DFT (r2SCAN) run on C14H15N3S (P-1, triclinic) finished: r2SCAN gap without the coupling = 2.83 eV
DFT (r2SCAN) run on Li6AsS5I (Cc, monoclinic) finished: r2SCAN gap without the coupling = 1.75 eV
DFT (r2SCAN) run on Na2PtSe2 (Cmc21, orthorhombic) finished: r2SCAN gap without the coupling = 1.15 eV
DFT (r2SCAN) run on Rb2LiVSe4 (Fddd, orthorhombic) finished: r2SCAN gap without the coupling = 1.38 eV
DFT (r2SCAN) run on K5HCl4 (Immm, orthorhombic) finished: r2SCAN gap without the coupling = 4.27 eV
DFT (r2SCAN) run on LiAgZnF4 (Imma, orthorhombic) finished: r2SCAN gap without the coupling = 2.29 eV
DFT (r2SCAN) run on Lu2Mo3O12 (Pbcn) finished: r2SCAN gap without the coupling = 4.40 eV
DFT (r2SCAN) run on KS2O3 (Cc, monoclinic) finished: r2SCAN gap without the coupling = 4.16 eV
DFT (r2SCAN) run on Cs2Mo3O9(SeO3) (P63, hexagonal) finished: r2SCAN gap without the coupling = 2.89 eV
DFT (r2SCAN) run on C14H18O12S2Zn (P-1, triclinic) finished: r2SCAN gap without the coupling = 2.69 eV
DFT (r2SCAN) run on K2TlBiF6 (R3, rhombohedral) finished: r2SCAN gap without the coupling = 4.46 eV
DFT (r2SCAN) run on CsKCa2Sb2 (P4mm, tetragonal) finished: r2SCAN gap without the coupling = 1.86 eV
DFT (r2SCAN) run on HgBeS2 (Cm, monoclinic) finished: r2SCAN gap without the coupling = 1.49 eV
DFT (r2SCAN) run on YMg2MnH8 (P-3m1, trigonal) finished: r2SCAN gap without the coupling = 1.25 eV
DFT (r2SCAN) run on As2Se3 (C2/m, monoclinic) finished: r2SCAN gap without the coupling = 0.77 eV; vs measured: As2Se3 (P21/c): band gap 1.99 eV (single crystal, 10 K, electroabsorption)
DFT (r2SCAN) run on BaTi3Nb4O17 (Cmcm) finished: r2SCAN gap without the coupling = 2.71 eV
DFT (r2SCAN) run on GaOF (Pmmn, orthorhombic) finished: r2SCAN gap without the coupling = 3.94 eV
DFT (r2SCAN) run on Mg6GeO8 (Fm-3m, cubic) finished: r2SCAN gap without the coupling = 5.15 eV
DFT (r2SCAN) run on CaN2I2 (C2/m, monoclinic) finished: r2SCAN gap without the coupling = 4.24 eV
DFT (r2SCAN) run on Bi2ScGaO6 (P21/c, monoclinic) finished: r2SCAN gap without the coupling = 3.23 eV
DFT (r2SCAN) run on AgScTe2 (P2/m, monoclinic) finished: r2SCAN gap without the coupling = 0.56 eV
DFT (r2SCAN) run on ZnSnP2 (P-4m2, tetragonal) finished: r2SCAN gap without the coupling = 0.86 eV; vs measured: ZnSnP2 (chalcopyrite, I-42d): band gap 1.66 eV (at Γ)
DFT (r2SCAN) run on ZnGaAlTe2Se2 (C2, monoclinic) finished: r2SCAN gap without the coupling = 1.89 eV
DFT (r2SCAN) run on Li2ZnGeO4 (Pc) finished: r2SCAN gap without the coupling = 3.85 eV
DFT (r2SCAN) run on Rb2ZrSe3 (Cmcm, orthorhombic) finished: r2SCAN gap without the coupling = 1.61 eV
DFT (r2SCAN) run on CH5N5O6PbS (P-1) finished: r2SCAN gap without the coupling = 3.00 eV
DFT (r2SCAN) run on C14H11CdClN4S (P-1) finished: r2SCAN gap without the coupling = 2.41 eV
DFT (r2SCAN) run on Li2Ba2CeSe5 (C2/m, monoclinic) finished: r2SCAN gap without the coupling = 0.88 eV
DFT (r2SCAN) run on C30H22 (P-1, triclinic) finished: r2SCAN gap without the coupling = 3.19 eV
DFT (r2SCAN) run on RbK5Br6 (C2/m, monoclinic) finished: r2SCAN gap without the coupling = 5.11 eV
DFT (r2SCAN) run on RaAtF (P4/nmm) finished: r2SCAN gap without the coupling = 3.94 eV
DFT (r2SCAN) run on Rb3NaAu2As2 (Pm, monoclinic) finished: r2SCAN gap without the coupling = 1.08 eV